Computed values

(100) Ni2Pt4Fe3 surface [C2/m, no. 12], 7.8 Å film
functional: AM05
computed band gap: 0.00 eV

(110) NbRuO4 surface [I41md, no. 109], 4.8 Å film
functional: HISS
ionization potential: 8.62 eV

bronze-phase titanium dioxide
functional: r2SCAN
volume: 12.0 Å³ per atom
measured: TiO2 (P42/mnm): volume 10.41 Å³/atom (diffraction)

(110) calcium silicon nitride surface [I-42d, no. 122], 7.4 Å film
functional: PBEsol
electron affinity: 1.84 eV

(10-10) Pb2Ti6O surface [P-3m1, no. 164], 15.4 Å film
functional: PBEsol
density of states within about 0.2 eV of the Fermi level: 1.102 states/eV per atom

Al4Ga2La [Cmmm, no. 65]
functional: PET-OMAD-S (machine-learned potential)
lowest optical phonon at the zone centre (negative if imaginary): 55.94 cm⁻¹

(110) RhRb3H6 surface [Fm-3m, no. 225], 9.1 Å film
functional: HISS
computed smallest direct gap: 3.618 eV

(100) Pd2NpSi2 surface [I4/mmm, no. 139], 4.0 Å film
functional: r2SCAN
remark: not the ground state
surface energy: 1.49 J/m²

(11-20) rubidium hexafluorohafnate surface [P-3m1, no. 164], 12.2 Å film
functional: N12-SX
computed band gap: 8.01 eV

(110) Cu3SbTe4 surface [Pmn21, no. 31], 11.1 Å film
functional: LDA
remark: doubtful: it includes the strain energy of another functional's geometry
surface energy: 0.40 J/m²

GaAlIn2O6 [Cm, no. 8]
functional: r2SCAN
remark: doubtful: it includes the strain energy of another functional's geometry
energy of mixing from InGaO3 and InAlO3 in the Cmc21 structure: 2.381 meV/atom

CuNi6Ir [P4/mmm, no. 123], Mn(Ir) center, 1 in 4
functional: r2SCAN
density of states within about 0.4 eV of the Fermi level: 0.966 states/eV per atom
spin polarisation near the Fermi level: -52.84 %
net spin moment of the cell: 23.12 μB
largest spin moment on one atom: 3.740 μB

V2Pb2SrO8 [R-3m, no. 166]
functional: HSE06
density: 6.452 g/cm³
mean distance to the nearest neighbour: 1.878 Å
lattice constant a: 5.695 Å
lattice constant c: 20.12 Å
mean distance from Pb to its 10 nearest neighbours: 2.791 Å

CdI2-type palladium ditelluride, Ir(Pd) center, 11.1% Ir
functional: r2SCAN
lattice constant a: 4.064 Å
lattice constant c: 5.246 Å
mean distance from the doped site to its 6 nearest neighbours: 2.661 Å
change in volume per atom: -0.286 %

ZrBr2I2 [P-1, no. 2], Va(Zr)^{0} center, 30-atom cell, from the pure elements
functional: rVV10
remark: doubtful: it relaxed to a cell whose proportions differ from the given one's by over 8%
formation energy: 6.93 eV

Ir3YB2 [P6/mmm, no. 191]
functional: PET-OMat-S (machine-learned potential)
volume: 13.6 Å³ per atom
measured: Ir3YB2 (C2/m): volume 13.18 Å³/atom (diffraction)

Sn2Ga6Cu3Ca3Si [C2, no. 5]
functional: r2SCAN
volume: 19.6 Å³ per atom

Sn2ReMoS8 [P-6m2, no. 187], Bi(Mo) center, 1 in 4
functional: r2SCAN+D3(BJ)
mean distance from the doped site to its 6 nearest neighbours: 2.676 Å
change in volume per atom: 2.305 %

RhPt2Bi4 [C2/m]
functional: PBEsol
remark: without LO-TO splitting
highest zone-center phonon frequency: 177 cm⁻¹

Zn4Cd2STeSe4 [Cm, no. 8]
functional: PBEsol
hole mass (harmonic mean over directions): 0.204 m_e
energy of mixing from Cd2Zn4STe5 and Cd2Zn4SSe5 in the Cm structure: 10.37 meV/atom

Al2InGaN4 [I-4]
functional: MACE-MPA-0 (machine-learned potential)
bulk modulus: 176 GPa

Ni4Fe3Mn3 [P4/mmm, no. 123]
functional: MEAM (force field)
volume: 11.7 Å³ per atom

Cu4Ac4O4SeS3 [I4mm, no. 107]
functional: r2SCAN
volume: 18.5 Å³ per atom

Ca2VN3 [Cmc21], Mo substituting for V, 1 in 6
functional: r2SCAN
net spin moment of the cell: 1 μB
largest spin moment on one atom: 0.289 μB